DFT results

PBEsol+D3 predicts that CdHgPCl (space group Pmm2) has a mean electron mass of 0.17 electron masses.
DFT (r2SCAN) predicts that Zn3P2 (space group Ia-3) (at 15 GPa) has a volume of 15.8 Å³ per atom. When Zn3P2 (P42/nmc) at ambient pressure is measured, the volume is 18.59 Å³/atom (diffraction).